DFT-PBEsol predicts that monoclinic KSc2AgO4 [C2/m, #12] has an electron effective mass of 0.54 m_e.

PET-OMat-S (machine-learned potential) gives tetragonal RuCu3 [P4/mmm, #123] a Hill-averaged shear modulus G_H of 53.22 GPa, a Hill Young's modulus E_H of 144.8 GPa, an elastic stiffness constant C11 of 241.9 GPa, an elastic stiffness constant C12 of 138.8 GPa, an elastic stiffness constant C13 of 153.0 GPa and an elastic stiffness constant C33 of 190.0 GPa.

DFT (r2SCAN) gives tetragonal ordered CdSe0.2Te0.8 [I4/mmm, #139] a mean atomic volume of 27 A^3/atom.

DFT (LDA) gives monoclinic Zn2HgS2Se [Cm, #8] a bulk modulus K of 75 GPa.

DFT-PBE predicts that trigonal B2NP [P3m1, #156] (remark: doubtful) has a mean high-frequency relative permittivity of 8.062.

DFT-PBEsol predicts that rhombohedral PtFe [R-3m, #166] has a mean atomic volume of 14 A^3/atom. In the lab, PtFe (P4/mmm) shows a volume of 13.80 Å³/atom (diffraction).

PBE+D3(BJ) gives monoclinic Al2AsBr [Cm, #8] a mean atomic volume of 27 A^3/atom.

DFT-PBE gives In2AuSb3 [P-3m1] a mean atomic volume of 28 A^3/atom.

rigid-ion Morse (force field) gives cubic SrMgTi2O6 [Fm-3m, #225] a bulk modulus K of 171 GPa.

TPSS gives cubic TlMnF3 (thallium manganese fluoride) [Pm-3m, #221] a largest local magnetic moment (spin contribution) of 4.486 μB. Measurements on TlMnF3 (Pm-3m) find an ordered moment of 4.9 μB (for Mn, neutron powder diffraction).

DFT-PBE predicts that CoPd [P3m1] (+1.2% uniaxial strain along [0001]) has a mean transverse normal strain of -0.317 %.

DFT-PBEsol predicts that tetragonal Co3Pt2Ni3 [P-4m2, #115] (+2% (001) biaxial strain) has an average DOS within approximately ±0.2 eV of the Fermi level of 1.239 states/eV per atom, a spin polarisation of the electronic states near the Fermi level of -65.48 %, a largest local magnetic moment (spin contribution) of 1.799 μB, an E_strain of 8.040 meV per atom and a mean in-plane stress σ_∥ (positive = tensile) of 5.525 GPa.